DFT results

| formula | space group | case | theory | calculated band gap Eg [eV] | measured |
|---|---|---|---|---|---|
| Sc4Ag2HgAl intermetallic | #166 | - | r2SCAN+SOC | 0.00 | - |
| Zr4N4BrClI2 | #39 | - | SOGGA | 1.56 | - |
| C5FeO5 | #15 | under biaxial strain of +2% in the (001) plane | GW (G0W0@r2SCAN) | 6.40 | - |
| C3H2F6O4S2 | #4 | under 4 GPa | sX-LDA | 6.97 | - |
| WMo3TiC5 | Amm2 | on the lattice of WMo3CrC5 | DFT (r2SCAN) | 0.00 | - |
| barium molybdenum oxide (BaMoO4) | #141 | - | hybrid DFT (HSE06) | 5.54 | BaMoO4 (I41/a): optical gap = 4.43 eV (at an unstated temperature, by optical absorption, on a single crystal) |
| wurtzite GaP | #186 | - | DFT (r2SCAN) | 1.74 | GaP (P63mc): band gap = 2.19 eV (nanostructure, film, 10 K, photoluminescence excitation) |
| tantalum vanadium niobium silicide (TaV2Nb2Si10) | #139 | - | OFR2 | 0.00 | - |
| MgCdAgInS4 | Cm | +1.8% shear strain between [001] and [010] | hybrid DFT (HSE06) | 1.56 | - |
| UAu2Sn intermetallic | #166 | - | hybrid DFT (HSE06) | 0.00 | - |
| KBaI2Br | #47 | optimized at 1.5 GPa from an initial P21/m cell | DFT-PBEsol | 1.91 | - |
| Fe3PtCo4 intermetallic | #123 | - | AM05 | 0.00 | - |